Computed values

Ga2SeS (space group P3m1) by PBE+D3(BJ) → cell length a 3.687 Å, lattice parameter c 15.61 Å, mass per unit volume 4.527 g/cm3, average nearest-neighbour interatomic distance 2.411 Å
MoPt2Si3 (space group Pmc21), -0.5% uniaxial strain along [001] by GGA-PBEsol → cell length a 3.493 Å, b 9.143 Å, lattice parameter c 5.436 Å, mass per unit volume 10.91 g/cm3, average nearest-neighbour interatomic distance 2.431 Å, shortest Mo–X distance (X in the first shell) 2.517 Å [experiment: MoPt2Si3 (Pmc21): a = 3.484, b = 9.151, c = 5.482 Å (293 K, diffraction, on the paper's own axes)]
Cu4AlGa3O8 (space group P-3m1), +2.4% biaxial strain in the (0001) plane by GGA-PBE → cell length a 3.057 Å, lattice parameter c 22.86 Å, mass per unit volume 5.549 g/cm3, average nearest-neighbour interatomic distance 1.909 Å, shortest Ga–X distance (X in the first shell) 2.032 Å, maximum first-shell bond length around gallium 2.032 Å
ordered Cd0.5Hg0.5Te (space group P-4m2, #115) by GGA-PBEsol → cell length a 4.614 Å, lattice parameter c 6.498 Å, mass per unit volume 6.821 g/cm3, average nearest-neighbour interatomic distance 2.819 Å
ordered NiGe0.25Si0.75 (space group R3, #146) by r²SCAN → cell length a 6.360 Å, lattice parameter c 7.903 Å, mass per unit volume 7.046 g/cm3, average nearest-neighbour interatomic distance 2.352 Å, shortest Ge–X distance (X in the first shell) 2.404 Å, maximum first-shell bond length around germanium 2.466 Å
Ti2CaBaO6 (space group P4/mmm, #123), uniaxial [001] strain of +1% by GGA-PBEsol → cell length a 5.527 Å, lattice parameter c 3.942 Å, mass per unit volume 5.091 g/cm3, average nearest-neighbour interatomic distance 2.118 Å, shortest Ti–X distance (X in the first shell) 1.955 Å, maximum first-shell bond length around titanium 1.971 Å
Ge2SiC (space group Pmm2), at 12 GPa by GGA-PBEsol → cell length a 3.220 Å, b 3.681 Å, lattice parameter c 10.23 Å, mass per unit volume 5.077 g/cm3, average nearest-neighbour interatomic distance 2.099 Å, shortest C–X distance (X in the first shell) 1.866 Å
polar orthorhombic HfO2 (space group Pca21, #29) by LDA → cell length a 5.166 Å, b 4.965 Å, lattice parameter c 4.983 Å, mass per unit volume 10.94 g/cm3, average nearest-neighbour interatomic distance 2.042 Å [experiment: HfO2 (phase not stated): density 10.2 g/cm³]